SnPtSe4 in P2/m, No. 10 / vdW-DF2 / atomic volume: 27 A^3/atom
silver(II) oxide in P42/mmc, No. 131, biaxially strained by +1.6% in the (001) plane / r²SCAN / atomic volume: 15 A^3/atom [experiment: unstrained AgO (C2/c): volume = 13.33 Å³/atom (diffraction)]
hafnium monosilicide in Cmmm, No. 65 / r²SCAN (remark: doubtful: it includes the strain energy of another functional's geometry) / formation enthalpy: -0.4 eV/atom [experiment: HfSi (Pnma): formation enthalpy = -34 kcal/mol, or -0.737 eV/atom (298 K, listed as formation energy)]
InGa2AlAs4 in Pm / B3PW91 / calculated lowest direct bandgap: 1.096 eV
ordered Sc0.25In0.25Al0.5N in P-42m, No. 111 / LAK (remark: doubtful: it includes the strain energy of another functional's geometry) / formation enthalpy: -1.2 eV/atom
CoPt2Fe in I-4m2, No. 119 / PBEsol / D(E) averaged from about 0.2 eV below to about 0.2 eV above EF: 0.898 states/eV per atom / average Fermi velocity: 2.985 10⁵ m/s / spin polarisation of the electronic states near the Fermi level: -48.68 % / largest on-site spin moment: 2.881 Bohr magnetons / directionally averaged bare plasma frequency: 5.000 eV / ab-plane unscreened plasma frequency: 4.858 eV
GaAlO3 in R3c, No. 161 / PBE / lowest Γ-point phonon frequency excluding acoustic modes (imaginary reported as negative): 179.7 cm^-1
ordered Ti2In0.5Al0.5C in P-6m2, No. 187, biaxially strained by -3% in the (0001) plane / PBEsol / a-axis length: 2.982 Å / lattice parameter c: 14.03 Å / theoretical density: 5.490 g/cc / average distance from each atom to its closest neighbor: 2.280 Å / smallest first-neighbour distance of carbon: 2.061 Å / maximum distance from C to its first-shell neighbors: 2.076 Å
MgZr2N3Br in P4/mmm, No. 123, keeping the MgZr2N3I lattice / BLYP / D(E) averaged from about 0.2 eV below to about 0.2 eV above EF: 0.297 states/eV per atom
Fe5Co2Pd2Ni in Amm2 / PBEsol / maximum distance from Co to its first-shell neighbors: 2.856 Å
SrBiCuS3 in Cmcm, No. 63 / PBE+D3(BJ) / atomic volume: 22 A^3/atom
ordered Hf0.5Zr0.5Se2 in P-3m1, No. 164 / revPBE / calculated energy gap: 0.3 eV